Computed values

[PBEsol] rock salt CdS, mercury substitutional on cadmium (Hg_Cd), 1 out of 16: unit-cell edge length a = 5.397 Å, average distance from the dopant site to its 6 nearest neighbors = 2.724 Å, volumetric strain based on volume per atom = 0.317 %
[PBE] B3N2As (C2/m): unit-cell edge length a = 12.81 Å, lattice parameter b = 2.585 Å, lattice constant c = 8.756 Å, theoretical density = 3.665 g/cm³, average nearest-neighbor distance ⟨d_NN⟩ = 1.576 Å, conventional-cell β = 122.2 degrees
[rev-vdW-DF2] GeBi2Te4 (R-3m, No. 166): unit-cell edge length a = 4.360 Å, lattice constant c = 41.46 Å; vs lab value: a = 4.328, c = 41.358 Å (powder XRD)
[r²SCAN] NbSi3C4 (P3m1, No. 156), gallium substitutional on silicon (Ga_Si) (site 2 of 3), 1 out of 12: unit-cell edge length a = 3.154 Å, lattice constant c = 10.62 Å, average distance from the dopant site to its 4 nearest neighbors = 2.018 Å, volumetric strain based on volume per atom = 1.319 %
[PBEsol] Cd3Hg3Se2Te4 (P1, No. 1): unit-cell edge length a = 4.505 Å, lattice parameter b = 7.798 Å, lattice constant c = 11.90 Å
[r²SCAN] Al2B3N5 (R3m), Pb substituting for Al (site 2 of 2), 1 in 8: unit-cell edge length a = 2.808 Å, lattice constant c = 35.01 Å, average distance from the dopant site to its 4 nearest neighbors = 2.128 Å, volumetric strain based on volume per atom = 3.666 %
[r²SCAN] VW2N3 (Amm2, No. 38), tin substitutional on tungsten (Sn_W) (site 1 of 2), 10% Sn doping: unit-cell edge length a = 2.830 Å, lattice parameter b = 2.843 Å, lattice constant c = 14.72 Å, average distance from the dopant site to its 6 nearest neighbors = 2.309 Å, volumetric strain based on volume per atom = 2.123 %
[LDA] Ta2Si (Ibam), under -1% of biaxial strain in the (100) plane: unit-cell edge length a = 6.032 Å, lattice parameter b = 6.153 Å, lattice constant c = 4.959 Å